DFT results

## orthorhombic ordered Hf1.5Ti1.5Al (space group Pmm2), (1,1) superlattice
MACE-MPA-0 (machine-learned potential) results
formation energy from the elements: -0.21 eV per atom

## orthorhombic IrGe (space group Pnma)
r2SCAN results
formation energy from the elements: -0.33 eV per atom
lab value: formation enthalpy = -66.21 kJ/mol (direct synthesis calorimetry)

## monoclinic Cs2Au2TeSe (space group C2/m), (2,2) superlattice
PBEsol results
formation energy from the elements: -0.67 eV per atom

## tetragonal RhAl2Cu2 (space group P4/n), (2,2) superlattice
MS2 results
remark: doubtful: it includes the strain energy of another functional's geometry
formation energy from the elements: -0.41 eV per atom